When the (11-20) surface of Cu2InAlO4 (P-3m1) (4.6 Å film) is calculated with PBE+D3, the ionization energy is 4.4 eV.

When AsF5 (I4/m) is calculated with SevenNet-0+D3(BJ) (machine-learned potential), the volume is 14 Å³/atom. In the lab, AsF5 (P63/mmc) shows a volume of 15.42 Å³/atom (diffraction).

We ran PBE+D3(BJ) on Sb2GaP2As (Cm, no. 8) and found that its lattice constant a is 17.47 Å, its lattice constant b is 3.804 Å, its lattice constant c is 9.652 Å, its density is 4.666 g/cm³, its mean distance to the nearest neighbour is 2.482 Å and its β of the conventional cell is 92.35 °.

We ran r2SCAN+D3(BJ) on NbW3Se7S (Pm) and found that its formation energy is -0.6 eV/atom.

When a neutral selenium antisite on the tellurium site (Se_Te) (site 1 of 3) in W4Se5Te3 (P1, no. 1) (24-atom cell, chemical potentials of the pure elements) is calculated with PET-MAD-S 1.6 (machine-learned potential) (remark: doubtful: it includes the strain energy of another functional's geometry), the formation energy is -0.8 eV.

When manganous sulfate (Cmcm, no. 63) is calculated with r2SCAN, the calculated band gap is 2.7 eV.

When B2 ScRu is calculated with r2SCAN (remark: doubtful), the density of states within about 0.4 eV of the Fermi level is 0.780 states/eV per atom.

When ditantalum pentoxide (Pmmn, no. 59) is calculated with PBEsol, the calculated widest gap near the Fermi level is 2.273 eV and the calculated gap between filled and empty levels is 2.273 eV. As measured, Ta2O5 (phase not stated) has a band gap of 3.9 eV.

When a 2D sheet of GaB3N3As (Cm, no. 8) (1L) is calculated with PBE+D3(BJ) (remark: doubtful), the electron affinity is 3.0 eV.

We ran PBEsol on N substituting for O in rutile GeO2 (P42/mnm) (1 in 16) (remark: doubtful) and found that its largest spin moment on one atom is 0.601 μB.

When a neutral tungsten monovacancy (V_W) in HfWN2 (P-6m2, no. 187) (36-atom cell, chemical potentials of the pure elements) is calculated with MACE-MPA-0 (machine-learned potential), the formation energy is -0.3 eV.

When wurtzite aluminium arsenide(10-10) (6.9 Å thick layer) is calculated with HSE06, the calculated band gap is 2.3 eV. When bulk AlAs (F-43m) is measured, the band gap is 2.17 eV (indirect, approximate).

When V (Im-3m) is calculated with PBE, the lattice constant a is 2.997 Å, the density is 6.282 g/cm³, the mean distance to the nearest neighbour is 2.596 Å and the mean distance from V to its 8 nearest neighbours is 2.596 Å. Measurements on it find a = 3.04 Å (bcc, 298 K) and a density of 6110 kg/m³ (bcc, 292 K).

We ran PBEsol on SrCo2P2(101) (I4/mmm, no. 139) (7.1 Å thick layer) and found that its work function is 4.2 eV.

We ran HSE06@PBE on the (0001) surface of β-Ge3N4 (P63/m) (4.6 Å film) and found that its calculated band gap is 1.4 eV.

When SiGe(11-20) (P3m1, no. 156) (7.8 Å layer with hydrogen surface passivation) is calculated with HSE06@PBE, the calculated smallest direct gap is 1.832 eV.

We ran optB88-vdW on TiBiAl2O6 (R3, no. 146) (remark: doubtful: it includes the strain energy of another functional's geometry) and found that its formation energy is -2.7 eV/atom.

When B2 LuAu (Pm-3m, no. 221) is calculated with PET-MAD-S 1.6 (machine-learned potential), the volume is 21 Å³/atom. Experimentally, LuAu (Pm-3m) has a volume of 21.35 Å³/atom (diffraction).

When a neutral B-on-As antisite (site 1 of 3) in AlBAs2 (I212121) (32-atom cell) is calculated with PBEsol, the calculated gap between filled and empty levels is 0.000 eV.

We ran PBEsol on the (010) surface of AlBN2 (Cm) (8.2 Å film) and found that its surface energy is 1.5 J/m2.

When the (100) surface of In2Al3P4As (Imm2) (4.0 Å film) is calculated with PBEsol, the electron affinity is 3.7 eV.

When TiGa3 (Pm-3m, no. 221) is calculated with PET-OMat-S (machine-learned potential), the volume is 16 Å³/atom. As measured, TiGa3 (I4/mmm) has a volume of 15.75 Å³/atom (diffraction).

We ran PBE+D3(BJ) on a 2D sheet of BiSbSe3 (R3m, no. 160) (3 ML) (remark: doubtful) and found that its electron affinity is 5.0 eV.

When cubic BaSnO3 (Pm-3m) is calculated with MACE-MPA-0 (machine-learned potential), the bulk modulus is 133 GPa. Measurements on it find a bulk modulus of 146 GPa (cubic, ceramic).

When elemental silicon is calculated with LDA, the calculated band gap is 0.5 eV. In the lab, it shows a band gap of 1.1 eV (crystalline).

When a neutral indium monovacancy (V_In) in InAlS3 (P6_3/mmc, no. 194) (supercell size: 30 atoms) is calculated with HSE03 (remark: doubtful), the net spin moment of the cell is 0.500 μB and the largest spin moment on one atom is 0.065 μB.

We ran vdW-DF-C09 on WAlN2(11-20) (P3m1, no. 156) (9.0 Å thick layer) and found that its density of states within about 0.2 eV of the Fermi level is 0.270 states/eV per atom.

We ran PBE on a neutral oxygen monovacancy (V_O) (site 3 of 3) in Ru3IrO8 (C2/m, no. 12) (supercell size: 24 atoms) and found that its density of states within about 0.4 eV of the Fermi level is 0.594 states/eV per atom.

We ran LDA on SnBiSbTe4 (R3m, no. 160) and found that its volume is 32 Å³/atom.

When a (001)-oriented film of CoAl2 (approximately 8 Å thick, with Ru on the outermost Al sites) is calculated with PBE, the calculated band gap is 0.0 eV.

When delta-titanium(II) hydride(111) (Fm-3m, no. 225) (10.2 Å thick layer) is calculated with optB88-vdW, the work function is 4.4 eV.

When a sheet of CaHBr (P4/nmm) (3 layers) is calculated with PBE+D3(BJ), the ionization energy is 6.8 eV.